Computed values

AuLi2Zn (F-43m) by PBEsol => mean density of states in a window of roughly ±0.2 eV centred on E$_{F}$ 0.324 states/eV per atom, mean carrier speed at the Fermi energy 9.339 10⁵ m/s, G$_{VRH}$ 22.32 GPa, aggregate Young's modulus Y (VRH) 60.19 GPa, direction-averaged Drude plasma frequency 7.514 eV, directionally averaged resistivity–mean free path product 8.814 10⁻¹⁶ Ω m²
WO3 (P-421m), -2.25% biaxial strain in the (100) plane by HSE06 (remark: doubtful: two programs disagree under PBEsol) => average in-plane stress (σ$_{xx}$ + σ$_{yy}$)/2 (tensile > 0) -2.961 GPa
trigonal Ru-Rh compound RuRh$_{2}$ (P$\bar{3}$m1) by r2SCAN => in-plane ρλ product 3.595 10⁻¹⁶ Ω m², c-axis resistivity–mean free path product 6.028 10⁻¹⁶ Ω m²
cubic SrCaAlNbO$_{6}$ (F$\bar{4}$3m) by TM => hole effective mass (harmonic mean over directions) 1.145 mₑ
ZnAl2Se4 (I-42m), +2% biaxial strain in the (110) plane by LDA (VWN) => calculated bandgap 1.6 eV [measured: ZnAl2Se4 (I-4): band gap 3.52 eV (at 13 K, by optical spectroscopy, on a single crystal)]
orthorhombic SbInO$_{3}$ (Pna2$_{1}$) by vdW-DF-cx (remark: doubtful: it includes the strain energy of another functional's geometry) => enthalpy of formation -1.4 eV atom⁻¹
cubic PbZn$_{3}$Te$_{4}$ (lead zinc telluride) (P$\bar{4}$3m) by PBEsol (remark: without LO-TO splitting) => maximum zone-center phonon frequency (no LO-TO splitting) 163 cm⁻¹
double perovskite Sr2AlTaO6 (Fm-3m), -2.4% uniaxial strain along [001] by r2SCAN => volume per atom 12 Å3/atom
Ti3ReNi2 (P4/mmm), +1.5% uniaxial strain along [100] by HSE06 => mean density of states in a window of roughly ±0.2 eV centred on E$_{F}$ 0.699 states/eV per atom, energy relative to the unstrained structure 2.337 meV per atom, uniaxial stress (tension positive) 3.684 GPa
tetragonal Ba-Sr-Pt compound BaSrPt (I4mm) by PET-MAD-S 1.6 (machine-learned potential) (remark: without LO-TO splitting) => maximum zone-center phonon frequency (no LO-TO splitting) 135 cm⁻¹
monoclinic Mg$_{2}$La$_{2}$Cu$_{2}$Si$_{3}$Ge (C2) by PET-MAD-S 1.6 (machine-learned potential) => softest optical mode frequency at q = 0 (negative if unstable) 62.44 cm⁻¹
hexagonal Ti-Ru compound TiRu$_{3}$ (P6$_{3}$/mmc), cell parameters taken from MoRu$_{3}$ by PBEsol => average nearest-neighbor distance 2.660 Å, avg. NN distance at the Ti site (12 neighbors) 2.688 Å
SnPbGe4S2Te4 (Cm) by PBEsol => calculated direct gap E$_{g}$,dir 0.361 eV
tetragonal KNaLiVS$_{4}$ (I$\bar{4}$), cell parameters taken from KNaLiVSe$_{4}$ by PBEsol => softest optical mode frequency at q = 0 (negative if unstable) 68.40 cm⁻¹, ε$_{∞}$ (isotropic average) 4.539, direction-averaged n(0) 2.130
rhombohedral Cd$_{4}$HgSe$_{2}$Te$_{3}$ (R3m) by Stillinger-Weber (force field) (remark: without LO-TO splitting) => maximum zone-center phonon frequency (no LO-TO splitting) 239 cm⁻¹
tetragonal MgAg$_{2}$GeSe$_{4}$ (I$\bar{4}$) by HSE06 => softest optical mode frequency at q = 0 (negative if unstable) 27.28 cm⁻¹
RbK4AuSb2 (R-3m, #166) by r2SCAN => volume per atom 37 Å3/atom
ZnO (zinc oxide) by r2SCAN => volume per atom 12 Å3/atom [measured: volume 11.90 Å³/atom (298 K, diffraction)]
MnP-type NiSi (Pnma), +2.25% uniaxial strain along [010], other dimensions held by SOGGA => mean density of states in a window of roughly ±0.2 eV centred on E$_{F}$ 0.249 states/eV per atom, energy relative to the unstrained structure 4.831 meV per atom, uniaxial stress (tension positive) 5.990 GPa
cubic Ge$_{3}$As$_{4}$ (I$\bar{4}$3d) by PET-OMat-S (machine-learned potential) (remark: without LO-TO splitting) => maximum zone-center phonon frequency (no LO-TO splitting) 259 cm⁻¹
orthorhombic Al$_{3}$BP$_{3}$As (Pmm2), -0.75% isotropic strain within the (001) plane by optB86b-vdW => volume per atom 19 Å3/atom
BeAg2GeS4 (I-42m, #121) by PBEsol => softest optical mode frequency at q = 0 (negative if unstable) 51.90 cm⁻¹
tetragonal GePbCSn (P$\bar{4}$m2) by LDA (remark: doubtful: it includes the strain energy of another functional's geometry) => enthalpy of formation 0.8 eV atom⁻¹
hexagonal La-Pd-Au compound LaPd$_{3}$Au$_{2}$ (P6/mmm) by r2SCAN => c-axis resistivity–mean free path product 10.74 10⁻¹⁶ Ω m²
Al3As3Si3Se2S (P31m) by r²SCAN+D3(BJ) => enthalpy of formation -0.5 eV atom⁻¹
Zn3V2O8 (P-1) by r2SCAN => enthalpy of formation -2.1 eV atom⁻¹
monoclinic Sr$_{2}$GaBiO$_{6}$ (strontium gallium bismuth oxide) (C2/m) by r²SCAN+D3(BJ) => electron effective mass m* 0.45 mₑ
B2 CoAl, shear strain of +3% between the [001] and [110] directions by MEAM (force field) => softest optical mode frequency at q = 0 (negative if unstable) 275.5 cm⁻¹
Rb2ZnCl4 (I4/mmm) by BEEF-vdW => volume per atom 30 Å3/atom [measured: Rb2ZnCl4 (Pnma): volume 30.21 Å³/atom (diffraction)]
monoclinic GeBiTe$_{2}$Se (C2) by LDA (remark: without LO-TO splitting) => maximum zone-center phonon frequency (no LO-TO splitting) 294 cm⁻¹
tetragonal InGa$_{2}$Al$_{2}$As$_{5}$ (indium gallium aluminum arsenide) (I$\bar{4}$m2) by LDA => volume per atom 24 Å3/atom
KNbO3 (P4mm), +1% uniaxial strain along [001] by SevenNet-l3i5 (machine-learned potential) => volume per atom 14 Å3/atom [measured: unstrained KNbO3 (P4mm): volume 12.98 Å³/atom (diffraction)]